## cubic ordered ZnSe0.75S0.25 (space group P-43m), arsenic substitutional on selenium (AsSe)
the study of a defect (r2SCAN, along one configuration coordinate) results
defect Huang-Rhys factor S: 13.3
room-temperature linewidth of the acceptor emission band: 0.31 eV

## orthorhombic Mg5FeSiO8 (space group Immm)
HSE06 results
computed smallest direct band-gap energy E_g,dir: 3.77 eV
crystal density: 3.81 g/cm3
ΔE vs. competing phases: 46 meV/atom

## orthorhombic HfGeSi (space group Cmcm)
r2SCAN results
formation energy from the elements: -0.5 eV atom⁻¹

## (10-14) rhombohedral NaBiTe2 surface (space group R-3m)
r2SCAN+rVV10 results
ionisation energy: 5.0 eV

## rhombohedral NaZr2TaN4 (space group R-3m)
r2SCAN results
volume per atom: 12 Å³/atom

## monoclinic Mg15OsBr6Cl26 (space group C2/m)
r2SCAN+rVV10 results
crystal density: 2.97 g/cm3
ΔE vs. competing phases: 36 meV/atom
atomisation energy per atom: 3.63 eV atom⁻¹

## Ta4CN3 (space group P63/mmc)
PBEsol results
volume per atom: 11 Å³/atom

## monoclinic TiV47Ga15BC16 (space group Pm)
r2SCAN results
crystal density: 6.44 g/cm3
ΔE vs. competing phases: 29 meV/atom
atomisation energy per atom: 5.43 eV atom⁻¹
electronic density of states at the Fermi level N(E_F): 0.56 per eV per atom

## rhombohedral Li2GeI4 (space group R-3m)
r2SCAN+rVV10 results
volume per atom: 33 Å³/atom

## orthorhombic K2AgSb (space group Cmcm)
DD-r2SCANH with spin-orbit coupling results
energy by which the lowest direct gap exceeds the band gap with the DD-r2SCANH functional: 0.23 eV

## LuScSb2 (space group I41/amd)
r2SCAN+rVV10 results
volume per atom: 27 Å³/atom

## monoclinic Rb2ZnBeFeTe4 (space group C2/c)
r2SCAN+rVV10 results
largest atom-resolved magnetic moment: 3.36 μB
μ_0M: 0.00 T
ferromagnetic stabilization energy relative to the lowest competing magnetic order: -1 meV per magnetic atom

## (0001) rhombohedral Ni8Zn3Ga3Sn10 surface (space group R3m), slab: large
r2SCAN results
H adsorption energy (r2SCAN): -0.06 eV
r²SCAN adsorption energy of CO: -1.01 eV
ΔE(H*) − ΔE(CO*) computed with r2SCAN: 0.95 eV

## Sr16Sn7TeO32 (space group P2/m)
r2SCANh results
formation energy from the elements: -2.6 eV atom⁻¹

## (001) monoclinic Bi2MgTe4 surface (space group C2/m)
r2SCAN+rVV10 results
surface energy per unit area: 0.3 J/m²

## orthorhombic MgAl4As4Te (space group Pca21)
r2SCAN results
r2SCAN electronic dielectric constant: 7.60

## tetragonal MnSi2 (space group I4/mmm), single arsenic impurity atom
r2SCAN results
solution enthalpy ΔH_sol of arsenic: 1.26 eV
E_sol(As) at the solubility limit: 1.50 eV
ΔV per As atom: 5.8 Å^3
ΔH_sol(saturation) − ΔH_sol(elemental reference): 0.25 eV

## rhombohedral KHf3TiN5 (space group R3m)
r2SCAN results
area-weighted mean surface energy from the Wulff construction: 1.00 J/m²
percentage of total facet area from the dominant form in the equilibrium morphology: 57 %
flatness of the Wulff construction: 2.19
elongation of the equilibrium morphology: 1
Wulff crystal sphericity: 0.76
5 nm particle formation energy: -1.573 eV atom⁻¹

## tetragonal ordered Ga0.375Al0.625Sb (space group P-4)
r2SCAN+rVV10 results
volume per atom: 29 Å³/atom

## (310) cubic RbPaO3 surface (space group Pm-3m)
r2SCAN+rVV10 results
surface energy per unit area: 1.2 J/m²

## tetragonal BaLaSb (space group P4/nmm)
r2SCAN+rVV10 results
remark: the magnetic order is undecided
largest atom-resolved magnetic moment: 0.61 μB
μ_0M: 0.15 T
magnitude of the spin polarization at the Fermi level: 17 %
ferromagnetic stabilization energy relative to the lowest competing magnetic order: 2.3 meV per magnetic atom

## wurtzite BeS
HSE06+D3 results
computed smallest direct band-gap energy E_g,dir: 6.25 eV
crystal density: 2.47 g/cm3
ΔE vs. competing phases: 8 meV/atom
measured: BeS (cubic, F-43m): density = 2.36 g/cm³ (298 K)

## W7Mo (space group Im-3m)
r2SCAN results
net magnetic moment μ: 0.0 Bohr magnetons per atom

## L12 YPt3 (space group Pm-3m), compare: elements
BEEF-vdW results
DFT formation energy E_form (BEEF-vdW): -1.008 eV atom⁻¹
formation energy uncertainty from the BEEF-vdW ensemble: 0.108 eV atom⁻¹
measured: formation enthalpy = -347.6 kJ/mol, or -0.9007 eV/atom (direct synthesis calorimetry)

## (010) orthorhombic TiVB3 surface (space group Cmcm)
PBEsol results
surface energy per unit area: 4.1 J/m²

## tetragonal BaCa10Y2Hf16Cu6Te12Se (space group P4/mmm)
r2SCAN results
formation energy from the elements: -1.0 eV atom⁻¹

## monoclinic SbB3N3Cl3 (space group P21)
HSE06 with spin-orbit coupling results
relative weight of the Rashba component in the HSE06 conduction-band-edge spin texture: 1 %
HSE06 single-axis weight of the spin polarisation at the bottom of the conduction band: 54 %
HSE06-calculated overall uniaxial share of spin polarisation at the conduction band edge: 54 %
valley splitting Δ_v of the valence band edge at the HSE06 level: 0.000 meV
offset of the smallest direct gap above the band gap from the HSE06 hybrid functional with spin-orbit interaction: 0.02 eV

## Y4Ir3TaO14 (space group R-3m)
r2SCAN results
modulus of rigidity (G): 101 GPa
Young's modulus E: 261 GPa

## monoclinic MgZnGaSbN4 (space group Pc)
r2SCAN+rVV10 results
modulus of rigidity (G): 77 GPa
Young's modulus E: 199 GPa

## rhombohedral Th2BiSe (space group R-3m)
r2SCAN+rVV10 results
formation energy from the elements: -1.2 eV atom⁻¹

## orthorhombic V2OsB2 (space group Pmmn)
r2SCAN results
computed energy gap: 0.0 eV

## tetragonal Sc7Ta2N7 (space group P4/nmm), single oxygen impurity atom
r2SCAN results
heat of solution of oxygen on the nitrogen sublattice: -7.37 eV
ΔH_sol(O on N site) at saturation: -0.36 eV
change in supercell volume on replacing one nitrogen atom with oxygen: -2.0 Å^3